When ordered Ti₀.₂Zr₀.₈S₀.₆Se₁.₄ [P3m1, #156] is calculated with optB88-vdW (remark: doubtful: the gap is so narrow that the bands may be crossed or inverted), the calculated minimum direct band gap is 0.236 eV.

When Ba₂AlInO₅ [Fmm2, #42] is calculated with PBEsol+D3, the orientationally averaged effective hole mass (harmonic average) is 2.323 m_0.

We ran r2SCAN+D3(BJ) on SiSe₂ [Ibam, #72] (P = 6 GPa) and found that its atomic volume is 22.4 Å^3/atom.

We ran AM05 on SrCaPtAl [R3m, #160] and found that its D(E) averaged from about 0.2 eV below to about 0.2 eV above EF is 0.767 states/eV per atom, its mean Fermi speed is 4.326 10⁵ m/s, its isotropically averaged Drude plasma energy is 4.273 eV, its free-carrier plasma energy in the ab plane is 4.604 eV, its free-carrier plasma energy in the c direction is 3.519 eV and its product of resistivity and electron mean free path, averaged over directions is 15.43 10⁻¹⁶ Ω m².

When TiMo₂TaSi₄ [Pmm2, #25] (ε_[010] = -1.5%, uniaxial) is calculated with r2SCAN meta-GGA, the atomic volume is 14.8 Å^3/atom.

When Mg₃Hf₂TiZr₃Pd₃ [Cmm2, #35] is calculated with HSE06 hybrid DFT, the atomic volume is 19.5 Å^3/atom.

When GaAl₂Bi₃ [Pmn2₁, #31] is calculated with DFT (PBEsol), the atomic volume is 32.0 Å^3/atom.

We ran HSE06+D3(BJ) on AlTe [R3m, #160] and found that its calculated energy gap is 1.49 eV.

We ran r2SCAN meta-GGA on ZnAlGaSe₃Te [P1, #1] and found that its atomic volume is 25.9 Å^3/atom.

We ran DFT (PBEsol) on AgCu₄In [F-43m, #216] and found that its formation energy is 0.01 eV atom⁻¹.

When Ga3Al5N8 [P3m1] is calculated with HSE06 hybrid DFT, the calculated energy gap is 4.37 eV.

We ran rVV10 on HfZr₂S₂Se₄ [P3m1, #156] (under biaxial strain of -0.75% in the (0001) plane) and found that its energy relative to the unstrained structure is 1.210 meV atom⁻¹ and its average in-plane stress (tensile positive) is -1.048 GPa.

We ran PBEsol+DMFT on HfTi2SiC4 [P3m1] (+0.8% biaxial strain in the (0001) plane) and found that its largest long-lived d-shell local moment in the paramagnetic state is 0.076 μB and its largest equal-time local magnetic moment of any d shell is 1.477 μB.

We ran SCAN+rVV10 on ordered Mg₀.₅Cd₀.₅Se₀.₇₅S₀.₂₅ [P1, #1] and found that its conduction-band effective mass is 0.17 m_0.

When KYIn₂I₃Cl₃ [P1, #1] is calculated with DFT (PBEsol), the bulk modulus B0 is 13 GPa.

We ran DFT (PBEsol) on Nb2Pd [I4/mcm] (-2.4% biaxial strain in the (001) plane) (remark: without LO-TO splitting) and found that its highest optical phonon frequency at Γ is 291 1/cm.

When TaAlCo₄ [F-43m, #216] (in the unit cell of TaNiCo₄) is calculated with r2SCAN meta-GGA, the softest optical mode frequency at q = 0 (negative if unstable) is 41.04 1/cm.

We ran M06-SX on LaInSe₂ [R-3m, #166] and found that its calculated minimum direct band gap is 2.165 eV.

When CaFe₂SiP [I4mm, #107] is calculated with r2SCAN meta-GGA (remark: without LO-TO splitting), the highest optical phonon frequency at Γ is 428 1/cm.

When post-aragonite SrCO3 [Pmmn] is calculated with r2SCAN meta-GGA (remark: doubtful), the conduction-band effective mass is 2.56 m_0.

When Pd₃Au [R-3m, #166] is calculated with N12, the calculated energy gap is 0.00 eV.

We ran HSE06 hybrid DFT on ordered BaCaSi₀.₅Ge₀.₅Se₄ [Pm, #6] and found that its formation energy is -1.50 eV atom⁻¹.

We ran DFT (PBEsol) on B3 AlAs (ε_[110] = +3%, uniaxial) (remark: without LO-TO splitting) and found that its highest optical phonon frequency at Γ is 352 1/cm. Measurements on unstrained AlAs (zinc blende, F-43m) find a highest zone-centre phonon of 363 cm⁻¹ (Raman).

We ran r2SCAN+D4 on Cu₂ZnSiS₄ [Pc, #7] (under biaxial strain of -0.75% in the (001) plane) and found that its atomic volume is 17.6 Å^3/atom. Measurements on unstrained Cu2ZnSiS4 (Pmn21) find a volume of 18.26 Å³/atom (296 K, diffraction).